Simulation summary

Ruddlesden-Popper Sr₃Fe₂O₆ in #139 by r2SCAN+U → calculated band-gap energy 2.31 eV
stetindite (cerium(IV) orthosilicate) by HSE → calculated band-gap energy 3.24 eV
MgCd2Te3 in Cc by HSE → calculated band-gap energy 2.15 eV
Zn2SnSiP4 in I-4 by HSE → calculated band-gap energy 2.03 eV
Na₄GaAl₂Si₃O₁₂Br in #9 by HSE → calculated band-gap energy 5.93 eV
CuIn₅Te₈ in #111 by r2SCAN+rVV10 → calculated band-gap energy 0.67 eV; vs experimental value: CuIn5Te8 (alloy, I-42m): band gap = 0.94 eV (UV-vis absorption)
LiInSiO₄ in #62 by HSE → calculated band-gap energy 5.10 eV
TlTiO(AsO4) in Pna21 by HSE → calculated band-gap energy 4.36 eV
ZnH3CPO4 in R-3 by r²SCAN → calculated band-gap energy 5.42 eV
Ba₂OTe in #129 by HSE → calculated band-gap energy 1.42 eV; vs experimental value: band gap = 2.93 eV (single crystal, optical absorption edge)
Ga₂AlN₃ in #36 by r²SCAN → calculated band-gap energy 3.18 eV; vs experimental value: Ga2AlN3 (alloy, P63mc): band gap = 4.09 eV (film, photoluminescence peak)
Ti₃GeO₈ in #65 by DD-r2SCANH with spin-orbit coupling → calculated band-gap energy 3.39 eV
GaAl₃N₄ in #6 by G0W0 with spin-orbit coupling → calculated band-gap energy 5.52 eV; vs experimental value: Al0.75Ga0.25N (alloy, wurtzite, P63mc): band gap = 5.25 eV (film, 300 K, deep-UV photoluminescence)
K2Cd3SnP4 in Cm by HSEsol → calculated band-gap energy 0.12 eV
GeAsN₃ in #4 by HSE → calculated band-gap energy 4.06 eV
In₂C₄As₂N₂H₁₆Se₇ in #15 by HSE → calculated band-gap energy 3.11 eV